Computed values

BaZrPbO5 [C2/c, #15], +0.5% biaxial strain parallel to (100)
functional: HSE06
cell length a: 7.391 Å
unit-cell edge length b: 10.05 Å
length of lattice vector c: 7.913 Å
density ρ: 6.345 g/cm^3
mean nearest-neighbour distance: 2.126 Å
minimum first-shell coordination distance d_min of Pb: 2.043 Å

rutile GeO2 [P4_2/mnm, #136]
functional: r2SCAN
elastic constant C33: 577.5 GPa
elastic constant C44: 159.1 GPa
Poisson's ratio (Hill): 0.252
longitudinal wave velocity of the polycrystalline aggregate: 8.592 km s⁻¹
transverse sound velocity v_t of the polycrystalline aggregate: 4.951 km s⁻¹
Debye temperature from elastic constants: 777.0 K
experiment: C33 = 599.4 GPa (single crystal, ultrasonics), C44 = 161.5 GPa (single crystal, ultrasonics), Poisson's ratio = 0.26 (tetragonal, isotropic average), longitudinal speed of sound = 8.56 km/s (rutile, 298 K), transverse speed of sound = 4.9 km/s (rutile, 298 K), Debye temperature = 870 K (tetragonal)

Pt8Li [I4/mmm, #139], at the lattice parameters of Pt8Cu
functional: HSE06
electronic DOS in a window of about ±0.2 eV centered on the Fermi energy: 0.620 states/eV per atom

SnV2S5Te [P3m1, #156]
functional: r2SCAN+D3(BJ)
electronic DOS in a window of about ±0.2 eV centered on the Fermi energy: 0.124 states/eV per atom
spin polarization near E_F: 84.69 %
largest atomic spin magnetic moment: 1.261 μB

ordered Mg0.5Zn0.25Hg0.25S0.25Se0.75 [Pm, #6], under 1 GPa pressure
functional: r2SCAN
CBM effective mass: 0.14 mₑ

Nb4GaC3 [P6_3/mmc, #194], -1.6% biaxial strain parallel to (0001)
functional: r2SCAN
cell length a: 3.103 Å
length of lattice vector c: 24.25 Å
density ρ: 7.844 g/cm^3
mean nearest-neighbour distance: 2.266 Å
minimum first-shell coordination distance d_min of Nb: 2.151 Å
longest Nb–X distance (X = first-shell neighbor): 2.242 Å

Rb3NiO2 [P42/mnm], +2.25% uniaxial strain along [110], other dimensions held
functional: PBEsol
electronic DOS in a window of about ±0.4 eV centered on the Fermi energy: 0.470 states/eV per atom
spin polarization near E_F: -98.00 %
largest atomic spin magnetic moment: 0.756 μB
E_strain: 2.314 meV per atom
tension-positive uniaxial stress: 1.433 GPa

K2TiBr6 [I4/m, #87]
functional: LDA
ΔH_f: -1.78 eV atom⁻¹
experiment: K2TiBr6 (phase not stated): formation enthalpy = -1493 kJ/mol, or -1.719 eV/atom